Calculated properties

- OsO2 (space group P42/mnm): r2SCAN meta-GGA calculated density 11.44 g cm⁻³ [observed: density = 11.4 g/cm³ (tetragonal, 298 K)]
- AlBPSb (space group P3m1), uniaxial [0001] strain of +2.4%: GW (G₀W₀@PBE) theoretical lowest direct bandgap 1.938 eV
- BaAlGe (space group I41md): GGA-PBEsol DOS within ~0.2 eV of EF 0.658 states/eV per atom, orientationally averaged unscreened plasma frequency 3.143 eV, intraband plasma energy for polarisation parallel to the basal plane 3.292 eV, intraband plasma energy for polarisation parallel to the c axis 2.823 eV, direction-averaged resistivity scaling figure of merit (ρ0λ) 20.69 10⁻¹⁶ Ω m², basal-plane resistivity scaling figure of merit (ρ0λ) 19.45 10⁻¹⁶ Ω m²
- NiAs-type RhTe: r2SCAN meta-GGA theoretical band gap 0.00 eV
- InBPSb (space group P3m1): PET-MAD-S 1.6 (machine-learned potential) K0 76 GPa
- TaNbMoC2 (space group R3m): GGA-PBE DOS within ~0.2 eV of EF 0.512 states/eV per atom
- Al4Sb3As (space group R3m): GGA-PBE theoretical lowest direct bandgap 0.384 eV
- body-centered tetragonal In: r2SCAN meta-GGA cell volume per atom 26.3 Å^3/atom [observed: volume = 25.49 Å³/atom (diffraction)]
- Sc3GaN4 (space group I4/mmm): GGA-PBEsol K0 211 GPa
- spinel CdAl2S4: HSE06@PBE theoretical band gap 3.52 eV [observed: CdAl2S4 (tetragonal, I-4): band gap = 4.2 eV (approximate)]
- 4H-Ag: SCC-DFTB (tight binding) DOS within ~0.2 eV of EF 0.345 states/eV per atom, average Fermi velocity 11.29 10⁵ m/s
- ScAuAl (space group P63mc): PET-OMat-S (machine-learned potential) cell volume per atom 18.6 Å^3/atom
- NbZrRuC (space group P-6m2): GGA-PBEsol DOS within ~0.2 eV of EF 0.616 states/eV per atom, VRH shear modulus G 87.15 GPa, Hill-averaged Young's modulus 231.2 GPa, c11 364.2 GPa, c12 136.6 GPa, c13 146.2 GPa
- alpha-Zr (space group P63/mmc): GGA-PBEsol K0 99 GPa [observed: bulk modulus = 89.8 GPa (hcp, polycrystal, 298 K)]
- Pt (space group Fm-3m), -2.4% uniaxial strain along [110]: PET-OMat-S (machine-learned potential) cell volume per atom 15.5 Å^3/atom [observed: unstrained Pt (Fm-3m): volume = 15.09 Å³/atom (diffraction)]
- moissanite-6H (SiC), uniaxial ε_[0001] = +1.6%, ε⊥ = 0: GGA-PBEsol E(ε) − E(0) 4.376 meV atom⁻¹, σ_uniaxial (tensile > 0) 8.431 GPa
- Zn2STe (space group R3m), uniaxial [0001] strain of -0.5%: GLLB-SC electron band mass 0.17 m0
- B2NP (space group P3m1): GGA-PBEsol E_form -0.34 eV/atom
- w-BN (space group P63mc), under 6 GPa: WC theoretical band gap 5.04 eV [observed: BN (phase not stated) at ambient pressure: band gap = 6.4 eV (300 K, indirect)]
- L12 ScGa3 (space group Pm-3m): DFT-LDA DOS within ~0.2 eV of EF 0.424 states/eV per atom
- zincblende AlAs (space group F-43m), uniaxial [110] strain of -2.4%: r2SCAN meta-GGA theoretical band gap 1.59 eV [observed: unstrained AlAs (F-43m): band gap = 2.15 eV (300 K)]
- Lu (space group P63/mmc): r2SCAN meta-GGA frequency of the lowest Γ-point optical mode (negative values denote imaginary frequencies) 68.83 cm-1, e-ph resistivity at 300 K (I ∥ ab) 72.81 uOhm cm, phonon contribution to the c-axis resistivity at 300 K 31.37 uOhm cm, electron-phonon coupling strength λ 0.655, electron mean free path (EMFP) at 300 K 2.300 nm [observed: resistivity = 76.6 μΩ cm (in the basal plane, 295 K, handbook value), resistivity = 34.7 μΩ cm (single crystal, along c, 298 K), electron–phonon coupling constant = 0.31]
- hexagonal Li3P (space group P63/mmc), +2% biaxial strain in the (0001) plane: GW (G₀W₀@PBE) theoretical lowest direct bandgap 2.977 eV
- β-NaN3: DFT-LDA electron band mass 1.42 m0